DFT results

* In3AlB2N6 in Cm, at 2.5 GPa: PBEsol electron band mass 0.22 m_0
* HfPtS$_2$Se$_2$ in No. 6: PET-OMat-S+D3(BJ) (machine-learned potential) frequency of the lowest Γ-point optical mode (negative values denote imaginary frequencies) 64.35 cm⁻¹
* InTe, 2D slab: LAK VBM depth below vacuum 5.57 eV
* Li$_4$NiPdAs$_4$ in No. 12, +0.5% (001) biaxial strain: PET-OMAD-S (machine-learned potential) ΔE vs. the undeformed cell 0.335 meV/atom, average in-plane normal stress (+ tensile, − compressive) 0.624 GPa
* Li$_3$Fe$_4$CoO$_8$ in No. 2: r2SCAN maximum site-projected spin moment 4.040 μB
* rutile SnO$_2$, +1% (001) biaxial strain: HSE06@PBE theoretical E$_g$^dir 2.254 eV; vs measured: unstrained SnO2 (tetragonal, P42/mnm): band gap = 3.6 eV
* C15 ZrFe$_2$ in No. 227: PBEsol crystallographic density D$_x$ 8.101 g/cm³, average nearest-neighbour interatomic distance 2.591 angstrom, unit-cell parameter a 6.929 angstrom, average distance from the Fe site to its 6 nearest neighbors 2.450 angstrom; vs measured: density = 7614 kg/m³, or 7.614 g/cm³ (C15 Laves, polycrystal, theoretical density from lattice constant, XRD), a = 7.072 Å (C15 (MgCu2 type))
* Zn$_7$S$_5$Se$_2$ in No. 160: Stillinger-Weber (force field) arithmetic mean of the Voigt and Reuss shear moduli 28.23 GPa, Hill-averaged Young's modulus 76.10 GPa, second-order elastic constant C$_{11}$ 123.3 GPa, second-order elastic constant C$_{12}$ 63.74 GPa, second-order elastic constant C$_{13}$ 61.94 GPa, second-order elastic constant C$_{33}$ 128.3 GPa
* 1T-HfSe$_2$ in No. 164: PET-MAD-S 1.6+D3(BJ) (machine-learned potential) volume per atom 25.1 Å³/atom
* lonsdaleite (C) in P63/mmc: GW (G₀W₀@LDA) theoretical E$_g$^dir 6.698 eV; vs measured: C (diamond): smallest direct gap = 7.3 eV (E0' transition)
* SbBN$_2$ in No. 187, keeping the AlBN$_2$ lattice: LDA electronic density of states near the Fermi level (within about 0.4 eV) 0.220 states/eV per atom
* KSr$_2$AsI$_2$ in No. 187, keeping the RbSr$_2$AsI$_2$ lattice: PBEsol frequency of the lowest Γ-point optical mode (negative values denote imaginary frequencies) 40.22 cm⁻¹
* TaMoS$_4$, 2D slab: PBE electron work function 5.97 eV
* Cd2Ta2O7 in Fd-3m, +2% uniaxial strain along [110]: PBEsol volume per atom 12.9 Å³/atom; vs measured: unstrained Cd2Ta2O7 (Fd-3m): volume = 12.71 Å³/atom (diffraction)
* Nb: PBEsol unit-cell parameter a 3.267 angstrom, crystallographic density D$_x$ 8.851 g/cm³, average nearest-neighbour interatomic distance 2.829 angstrom; vs measured: a = 3.3 Å (293 K, X-ray diffraction), density = 8.55 g/cm³ (298 K)
* RuFeS$_4$ in No. 10: MACE-MPA-0 (machine-learned potential) (remark: without LO-TO splitting) highest Γ-point phonon frequency 390 cm⁻¹
* RuNiSi$_4$ in No. 123: MACE-MPA-0 (machine-learned potential) (remark: doubtful: it relaxed to a cell whose proportions differ from the given one's by over 8%) bulk elastic modulus 168 GPa
* MgZn2O3 in Imm2: PBEsol unit-cell parameter a 3.239 angstrom, cell length b 9.676 angstrom, unit cell dimension c 4.536 angstrom, crystallographic density D$_x$ 4.745 g/cm³, average nearest-neighbour interatomic distance 1.969 angstrom
* CsPbClBr$_2$ in No. 123, uniaxially strained by -4.5% along [100]: LDA theoretical band gap 0.77 eV; vs measured: unstrained CsPbClBr2 (phase not stated): band gap = 2.57 eV (polycrystal)
* Ta in Im-3m, +2% biaxial strain in the (001) plane, other dimensions held: PBEsol electronic density of states near the Fermi level (within about 0.2 eV) 1.361 states/eV per atom, average band velocity magnitude at E$_F$ 5.849 10⁵ m/s, ΔE vs. the undeformed cell 18.41 meV/atom, average in-plane normal stress (+ tensile, − compressive) 8.313 GPa
* InSc$_2$F$_9$ in No. 65: PBEsol frequency of the lowest Γ-point optical mode (negative values denote imaginary frequencies) 64.81 cm⁻¹, one-third of the trace of the high-frequency dielectric tensor 2.211, isotropically averaged refractive index n(λ → ∞) 1.487
* Sc$_3$BiO$_6$ in No. 146: MACE-MPA-0 (machine-learned potential) bulk elastic modulus 146 GPa
* LaHf$_2$TaO$_8$ in No. 82: PBEsol harmonic mean of the directional hole effective masses 2.192 m_0
* Na$_3$BN$_2$ in No. 14, +1.6% (100) biaxial strain, out-of-plane dimension fixed: HSE06@PBE theoretical band gap 2.74 eV
* MgZnAl$_4$O$_8$ in No. 216: PBEsol+D3(BJ) (remark: doubtful: it includes the strain energy of another functional's geometry) E$_f$ -2.89 eV atom⁻¹
* MnCu$_7$Bi$_4$ in No. 38: PBE E$_f$ 0.12 eV atom⁻¹
* TaVO$_5$ in No. 6: PBEsol (remark: doubtful: it includes the strain energy of another functional's geometry) E$_f$ -2.55 eV atom⁻¹
* CuMnSb in No. 119, uniaxially strained by -1.5% along [100]: revTPSS electronic density of states near the Fermi level (within about 0.4 eV) 0.345 states/eV per atom, maximum site-projected spin moment 3.887 μB; vs measured: unstrained CuMnSb (F-43m): ordered moment = 3.4 μB (for Mn, 10 K, time-of-flight neutron powder diffraction refinement)
* Pd2NCl in P-4m2: PBEsol crystallographic density D$_x$ 7.316 g/cm³, average nearest-neighbour interatomic distance 2.112 angstrom, unit-cell parameter a 3.035 angstrom, unit cell dimension c 6.465 angstrom, average distance from the Pd site to its 2 nearest neighbors 1.996 angstrom
* LaYTa$_2$O$_8$ in No. 5, -0.75% (001) biaxial strain: SevenNet-0 (machine-learned potential) volume per atom 13.3 Å³/atom
* In2GaAl2P5 in R3m, +1% biaxial strain in the (10-10) plane: PBEsol volume per atom 22.6 Å³/atom
* Pb$_2$ZrTiO$_6$ in No. 25: PBE static dielectric constant κ 143.3; vs measured: PbZr0.5Ti0.5O3 (alloy): static permittivity = 625 (bulk ceramic)